Computed values

compound; symmetry; system; method; remark; result; experiment
NbTa2TiC4; Pmm2; -; PBEsol; -; "density of states N(E) averaged over approximately EF ± 0.2 eV 0.337 states/eV per atom; Hill shear modulus 222.1 GPa; Hill-averaged Young's modulus 540.7 GPa; VRH Poisson's ratio 0.217; longitudinal wave velocity of the polycrystalline aggregate 7.595 km/s; transverse sound velocity vt of the polycrystalline aggregate 4.565 km/s"; -
Al7P4As3; R3; -; PBEsol; -; "transverse sound velocity vt of the polycrystalline aggregate 3.801 km/s; Debye temperature (elastic) 453.6 K"; -
In2CdGeN4; I-42m; -; r2SCAN; without LO-TO splitting; top zone-centre optical mode 708 cm-1; -
Cd3MgSeTe3; P3m1; +1.5% uniaxial strain along [11-20]; PBEsol+D3(BJ); -; V/N 31.2 Å³ per atom; -
ZnCu4Hf; F-43m; -; PBEsol; -; V/N 13.2 Å³ per atom; -
CaCd3Zn; I4mm; -; PBEsol; -; E_form -0.20 eV atom⁻¹; -
Cd2Hg2Se3Te; Pm; -; Stillinger-Weber (force field); -; V/N 29.4 Å³ per atom; -
InTlRbCsO4; P2/m; -; HSE06; -; theoretical E_gap 2.43 eV; -
Al5GaP3Sb3; Pmm2; -; mTASK; -; orientationally averaged effective hole mass (harmonic average) 0.266 m_0; -
PdCu2Ag; P4/mmm; on the lattice of PdCu2In; vdW-DF3-opt1; -; mean Fermi velocity ⟨vF⟩ 7.392 10⁵ m/s; -
CuFrO2; Cmcm; -; HSE06; -; theoretical E_gap 2.93 eV; -
ThSi2-type YSi2; I41/amd; -1.5% biaxial strain in the (110) plane; PBEsol; -; V/N 18.3 Å³ per atom; unstrained YSi2 (P6/mmm): volume = 17.53 Å³/atom (diffraction)
W5Ta; Cmmm; -; CHGNet 0.3.0 (machine-learned potential); -; frequency of the lowest Γ-point optical mode (negative values denote imaginary frequencies) 59.68 cm-1; -
LaYAgAl; P4mm; -; LDA; -; "density of states N(E) averaged over approximately EF ± 0.2 eV 0.764 states/eV per atom; mean Fermi velocity ⟨vF⟩ 3.034 10⁵ m/s"; -
Ga4NAs2P; P3m1; -; PBEsol; -; density of states N(E) averaged over approximately EF ± 0.2 eV 0.077 states/eV per atom; -
Zn3Hg2S4Se; I-4m2; -; r2SCAN; -; "density 5.925 g/cm³; average distance from each atom to its closest neighbor 2.422 angstrom; a-axis length 3.958 angstrom; unit-cell parameter c 28.79 angstrom; average distance from the Hg site to its 4 nearest neighbors 2.597 angstrom"; -
CoHf2; I4/mcm; -; rVV10; -; E_form -0.30 eV atom⁻¹; -
AlGaS3; R3c; -; r2SCAN; doubtful; electron effective mass m* 0.50 m_0; -
CsGeFBr2; P21/m; -; r2SCAN; -; E_form -1.76 eV atom⁻¹; -
AlPtTa; F-43m; -1.2% uniaxial strain along [110]; mBEEF; -; "strain energy 1.971 meV per atom; uniaxial tensile stress (negative in compression) -2.888 GPa"; -
CdPb3Se3Te; R3m; -; PBEsol; -; frequency of the lowest Γ-point optical mode (negative values denote imaginary frequencies) 32.00 cm-1; -
V2CO; R3m; -; revTPSS; -; V/N 9.0 Å³ per atom; -
BaAs; P-6m2; on the lattice of BaSb; PET-OMAD-S (machine-learned potential); -; frequency of the lowest Γ-point optical mode (negative values denote imaginary frequencies) 47.78 cm-1; -
oxygen; Cmme; -; rVV10; doubtful: it relaxed to a cell whose proportions differ from the given one's by over 8%; theoretical E_gap 0.68 eV; -
L12 Pd3Ti; -; +1% biaxial strain in the (001) plane; WC; -; "density of states N(E) averaged over approximately EF ± 0.2 eV 0.607 states/eV per atom; mean Fermi velocity ⟨vF⟩ 2.018 10⁵ m/s; strain energy 2.818 meV per atom; mean in-plane stress σ∥ (positive = tensile) 2.790 GPa"; -
BiInO4; Cmmm; -; r2SCAN; doubtful: two programs disagree under PBEsol; frequency of the lowest Γ-point optical mode (negative values denote imaginary frequencies) 72.28 cm-1; -
YAgSn; P-6m2; -; PBEsol; -; "bulk resistivity × MFP, directional mean 57.27 10⁻¹⁶ Ω m²; in-plane ρ0 × λ (⊥ c) 44.39 10⁻¹⁶ Ω m²; ρλ figure of merit for c-axis transport 136.3 10⁻¹⁶ Ω m²; VRH Poisson's ratio 0.255; longitudinal wave velocity of the polycrystalline aggregate 4.324 km/s; transverse sound velocity vt of the polycrystalline aggregate 2.480 km/s"; -
Tl5Cl2Br3; C2/m; -; r2SCAN; -; average nearest-neighbor distance around Tl (CN = 6) 3.292 angstrom; -
GaTlFr2Cl6; Fm-3m; -; PBEsol+SOC; -; bulk modulus B0 23 GPa; -
indium(III) oxide; Pbcn; +4.5% biaxial strain in the (001) plane; r2SCAN; without LO-TO splitting; top zone-centre optical mode 618 cm-1; unstrained In2O3 (cubic bixbyite, Ia-3): highest zone-centre phonon = 636.2 cm⁻¹ (single crystal, 10 K, Raman spectroscopy)
Ce2N2Se; P-3m1; -; PBEsol+SOC; without LO-TO splitting; top zone-centre optical mode 459 cm-1; -
HfCrAg; P4/nmm; -; WC; -; density of states N(E) averaged over approximately EF ± 0.2 eV 0.673 states/eV per atom; -